crystal; space group; case; method; remark; result; expt.
Ir4Rh4Zn4Al3In; P-42m; -; DFT-HSE06; doubtful; average DOS within approximately ±0.4 eV of the Fermi level 0.229 states/eV per atom; -
Ti5MoZn4; P4/mmm; -; DFT-HSE06; -; computed bandgap 0.00 eV; -
Ti2WNi; P4/mmm; (110) slab, 6.6 Å slab; DFT-HSE06; -; computed bandgap 0.00 eV; -
Cu3Nb2O8; P-1; -; DFT-r2SCAN; not the ground state; largest single-site spin moment (m_max) 0.681 Bohr magnetons; ordered moment 0.89 μB (triclinic, polar helicoidal magnetic phase, powder, for Cu, 1.6 K)
La2Pt8P; Cm; neutral vacancy on the Pt sublattice (site 1 of 5), vs. pure elements, 33 atoms/cell; r2SCAN+SOC; doubtful: it includes the strain energy of another functional's geometry; E_f 1.38 eV; -
InGaSSe2; R3m; two-dimensional crystal, 1-layer-thick film; HSEsol; -; computed lowest direct bandgap 1.296 eV; -
RhPtPd2Ga2; Pmc21; (110) slab, 7.2 Å slab; DFT-r2SCAN; -; "average nearest-neighbor distance 2.470 angstrom; extent of the slab's atomic coordinates along the surface normal 5.946 angstrom; smallest interatomic separation 2.434 angstrom"; -
VWAsP; Pmn21; (010) slab, 11.4 Å slab; DFT-HSE06; -; average DOS within approximately ±0.2 eV of the Fermi level 0.362 states/eV per atom; -
Ca2PtSi; R3m; -; DFT-r2SCAN; -; "a 4.172 angstrom; lattice constant c 22.83 angstrom"; -
Sr2AsCl; R-3m; (11-20) slab, 4.5 Å slab; HISS; -; computed lowest direct bandgap 1.950 eV; -
NiAgCu5; R3m; -; DFT-PBEsol; without LO-TO splitting; ω_max(Γ) 269 cm^-1; -
TaMoSi; P-62m; substitutional Mn on the Mo site, substituted fraction x = 1/9; r2SCAN-L; doubtful: it includes the strain energy of another functional's geometry; substitutional energy 0.10 eV; -
ordered W0.75Mo0.25Ge0.5Si1.5; C2/m; substitutional Al on the Ge site, 25% Al doping; DFT-r2SCAN; -; "a 8.562 angstrom; b lattice parameter 3.227 angstrom; lattice constant c 12.53 angstrom; average nearest-neighbor distance at the 10-coordinate dopant site 2.654 angstrom; atomic volume change ΔΩ/Ω_0 -0.118 %"; -
Bi2Ge2O7; C2/m; -; GW (G0W0 from r2SCAN); -; computed bandgap 3.37 eV; -
ordered In0.5Ga0.5As; Pmc21; (010) slab, 21.6 Å slab; MGGAC; -; E_vac − E_CBM 3.94 eV; -
Ni4Al; Imma; (001) slab, 17.8 Å slab; optPBE-vdW; -; magnetic moment 0.14 Bohr magnetons per atom; -
β-WB; -; -; DFT-r2SCAN; -; "a 3.161 angstrom; b lattice parameter 8.458 angstrom; lattice constant c 3.095 angstrom"; a = 3.19 Å (oC8, on the paper's own axes)
Mg3Cd2HgTe6; P3m1; -; DSH; -; "computed maximum gap around the Fermi energy 1.796 eV; computed occupied-unoccupied gap 1.796 eV"; -
BaPdGeSi2; I4mm; -; MACE-MPA-0 (machine-learned potential); -; "C44 44.99 GPa; Voigt-Reuss-Hill Poisson ratio ν_VRH 0.290; speed of sound (longitudinal, polycrystalline) 4.682 km s⁻¹; S-wave velocity of the polycrystalline material 2.547 km s⁻¹; Debye characteristic temperature from elastic data 306.5 K"; -
Ca2Ni4CuGe3; P-4m2; -; DFT-HSE06; -; average DOS within approximately ±0.4 eV of the Fermi level 0.472 states/eV per atom; -
La3AgO6; P2/m; (110) surface, 12.7 Å film; DFT-r2SCAN; -; computed bandgap 1.30 eV; -
K2NaAlP2; Ibam; substitutional Hg on the Na site, 10% Hg doping; HLE16; -; "total spin magnetic moment of the cell 0.988 Bohr magnetons; largest single-site spin moment (m_max) 0.199 Bohr magnetons"; -
Ca4Ir; Pm-3m; substitutional Fe on the Ir site, substituted fraction x = 1/8; vdW-DF2; -; "average DOS within approximately ±0.4 eV of the Fermi level 0.712 states/eV per atom; spin polarization near the Fermi level -3.08 %; largest single-site spin moment (m_max) 2.335 Bohr magnetons"; -
cubic MgO2; -; substitutional Nb on the Mg site, substituted fraction x = 1/8; mBJ; -; "total spin magnetic moment of the cell 3 Bohr magnetons; largest single-site spin moment (m_max) 0.766 Bohr magnetons"; -
ordered Ag2Mo0.5W0.5O4; F-43m; -; DFT-HSE06; -; volume per atom 14.9 A^3/atom; -
gamma-Ni2SiO4; -; substitutional Ag on the Si site, substituted fraction x = 1/4; vdW-DF-cx; doubtful: it includes the strain energy of another functional's geometry; substitutional energy 6.79 eV; -
Mn2Ag2AsS6; C2/m; (110) slab, 5.1 Å slab; DFT-PBEsol; not the ground state; magnetic moment 0.64 Bohr magnetons per atom; -
AuIn6Bi2; P2/m; -; DFT-r2SCAN; -; "a 7.584 angstrom; b lattice parameter 4.661 angstrom; lattice constant c 8.239 angstrom; theoretical density 8.219 g/cm3; average nearest-neighbor distance 2.906 angstrom; lattice parameter β (conventional cell) 115.2 °"; -
SiCl2; Pnma; substitutional P on the Si site, substituted fraction x = 1/8; r2SCAN+D3(BJ); doubtful; "total spin magnetic moment of the cell 0.333 Bohr magnetons; largest single-site spin moment (m_max) 0.026 Bohr magnetons"; -
PtSnV2Se8; C2/m; sheet, 2 layers; rVV10; -; computed bandgap 0.00 eV; -
V5Au; Cmmm; (100) slab, 4.4 Å slab; mBEEF; -; average DOS within approximately ±0.2 eV of the Fermi level 1.277 states/eV per atom; -
La2RuNi3; R-3m; Y substituting for La, 1 in 8; DFT-r2SCAN; -; substitutional energy -0.19 eV; -